Simulation summary

DFT-PBEsol predicts that trigonal hafnium zirconium sulfide HfZr2S6 in P-3m1, No. 164 (under biaxial strain of -1.5% in the (0001) plane) has a strain energy per atom of 6.471 meV/atom and a ⟨σ∥⟩ (tension positive) of -3.664 GPa.

rVV10 gives Sn2TiMo2S10 in P-3m1 a formation energy of -0.70 eV/atom.

PET-OMat-S+D3(BJ) (machine-learned potential) gives monoclinic cesium zinc tin sulfide Cs6ZnSnS6 in Cm, No. 8 a formation energy of -1.15 eV/atom.

DFT-r2SCAN gives AgI in F-43m (started as I-4m2) (remark: doubtful: it includes the strain energy of another functional's geometry) a ΔE relative to P4/nmm of -14.34 meV/atom.

DFT-PBEsol predicts that orthorhombic Cd4ZnS2Se3 in Imm2, No. 44 has a formation energy of -0.60 eV/atom.

PBE+D3(BJ) predicts that MoReS3Se in P3m1 has a V/N of 17.5 Å^3/atom.

RPBE gives a free-standing 2D crystal of vanadium sulfide VS2 (+3% in-plane uniaxial strain perpendicular to the shortest lattice vector, other dimensions fixed) a total magnetic moment per atom of 0.32 μ_B/atom.

PET-MAD-S 1.6 (machine-learned potential) gives LiNO3 in R-3c (+1.5% uniaxial strain along [11-20]) a V/N of 9.6 Å^3/atom.

As measured, ZnSnAs2 (I-42d) has a volume of 25.04 Å³/atom (diffraction). DFT-PBE predicts that chalcopyrite ZnSnAs2 has a V/N of 26.2 Å^3/atom.

MEAM (force field) gives tetragonal intermetallic FeCo4Ni3 in P-4m2, No. 115 an isotropic shear modulus μ (Hill approximation) of 86.24 GPa, a Hill-averaged Young's modulus of 225.9 GPa, an elastic constant C11 of 282.9 GPa, an elastic constant C12 of 155.9 GPa, an elastic constant C13 of 154.4 GPa and an elastic constant C33 of 283.2 GPa.

rev-vdW-DF2 gives tetragonal SnGeO2 in P4/nmm, No. 129 (under biaxial strain of -3% in the (001) plane) a strain energy per atom of 19.71 meV/atom and a ⟨σ∥⟩ (tension positive) of -6.674 GPa.

MACE-MPA-0 (machine-learned potential) predicts that monoclinic Ta7NbC2N2 in Pm, No. 6 (under biaxial strain of -3.6% in the (010) plane) has a V/N of 13.1 Å^3/atom.

DFT-PBE predicts that orthorhombic Y2BiSbO7 in Imma, No. 74 ([001]–[010] shear strain: +1.8%) has an average nearest-neighbor distance of 2.132 Å, a shortest Sb–neighbor distance in the first coordination shell of 1.993 Å and a maximum first-shell bond length around antimony of 2.006 Å.

DFT-PBEsol gives hexagonal intermetallic MnFeSn in P6_3/mmc, No. 194 a V/N of 14.2 Å^3/atom.

DFT-r2SCAN predicts that a free-standing 2D crystal of tungsten selenide WSe2 (in-plane uniaxial ε = +1.5%, ⊥ shortest lattice translation) has a WF of 5.05 eV.

Measurements on Ti (P63/mmc) find a volume of 17.64 Å³/atom (diffraction). MEAM (force field) predicts that Ti in Fm-3m has a V/N of 17.6 Å^3/atom.

rVV10 predicts that orthorhombic Al2B2N3As in Pmm2, No. 25 (under 6 GPa pressure) has a maximum first-shell bond length around arsenic of 2.004 Å and a volumetric strain of -13.69 %.

DFT (LDA) predicts that monoclinic Ga3AlN2P2 in Cm, No. 8 (uniaxial strain ε = -2.4% along [010]) has a calculated band gap of 0.00 eV.

DFT (LDA) gives monoclinic indium gallium aluminum oxide InGa2AlO6 in Cm, No. 8 (uniaxial strain ε = -3% along [100]) an average electron effective mass of 0.24 m_e.

DFT (LDA) predicts that trigonal Zn8S7Se in P3m1, No. 156 (uniaxial strain ε = +3% along [0001]) has a V/N of 19.2 Å^3/atom.

DFT-PBE gives monoclinic zirconium titanium nitride Zr2TiN3 in C2/m, No. 12 (uniaxial strain ε = -1.6% along [010]) a near-Fermi-level density of states (DOS, window half-width ≈ 0.4 eV) of 0.370 states/eV per atom, a strain energy per atom of 3.358 meV/atom and a σ (uniaxial, tension positive) of -5.915 GPa.

DFT-HSE06 predicts that trigonal scandium gallium nitride ScGa2N3 in P3m1, No. 156 has a calculated band gap of 3.01 eV.

r2SCAN+rVV10 predicts that tetragonal Fe4SeTe3 in P4mm, No. 99 has a near-Fermi-level density of states (DOS, window half-width ≈ 0.2 eV) of 0.558 states/eV per atom, a spin polarization near the Fermi level of 32.07 % and a max. atomic spin moment ms of 2.559 Bohr magnetons.

DFT-PBEsol predicts that monoclinic indium thallium gallium selenide InTl2GaSe4 in P2/m, No. 10 has a lattice parameter a of 6.813 Å, a lattice constant b of 3.911 Å, a lattice constant c of 7.488 Å, a mass density of 7.566 g/cc, an average nearest-neighbor distance of 2.794 Å and a lattice angle β of the conventional cell of 90.00 degrees.

PET-OMat-S (machine-learned potential) predicts that hexagonal Cs2YAsSe in P-6m2, No. 187 (+2.4% strain along [11-20], no Poisson relaxation) (remark: doubtful: it relaxed to a cell whose proportions differ from the given one's by over 8%; without LO-TO splitting) has a highest optical phonon frequency at Γ of 206 cm-1.

DFT-PBEsol predicts that hexagonal cerium yttrium cobalt boride CeYCo6B4 in P6/mmm, No. 191 (under biaxial strain of +1.5% in the (0001) plane) has a calculated band gap of 0.00 eV.

DFT-HSE06 gives tetragonal HfGeO4 in I4_1md, No. 109 (with the lattice vectors of HfSnO4) a calculated band gap of 2.56 eV.

When Ge (Fd-3m) is measured, the volume is 22.64 Å³/atom (298 K, diffraction). DFT-PBEsol gives Ge-I a V/N of 22.8 Å^3/atom.

PW91 predicts that tetragonal tin cadmium selenide SnCd2Se3 in I4/mmm, No. 139 (under biaxial strain of +2.4% in the (100) plane) has a near-Fermi-level density of states (DOS, window half-width ≈ 0.2 eV) of 0.171 states/eV per atom.

DFT-PBE predicts that MnFeNi6 in P4/mmm (+1.5% biaxial strain in the (100) plane) (remark: doubtful) has a ⟨σ∥⟩ (tension positive) of 3.394 GPa.

PET-MAD-S 1.6 (machine-learned potential) gives hexagonal intermetallic AlLi in P-6m2, No. 187 (with the lattice vectors of AlZn) (remark: without LO-TO splitting) a highest optical phonon frequency at Γ of 434 cm-1.

r2SCAN+rVV10 predicts that VSnS2Se2 in P3m1 has a near-Fermi-level density of states (DOS, window half-width ≈ 0.2 eV) of 0.331 states/eV per atom, a spin polarization near the Fermi level of 75.29 % and a max. atomic spin moment ms of 1.383 Bohr magnetons.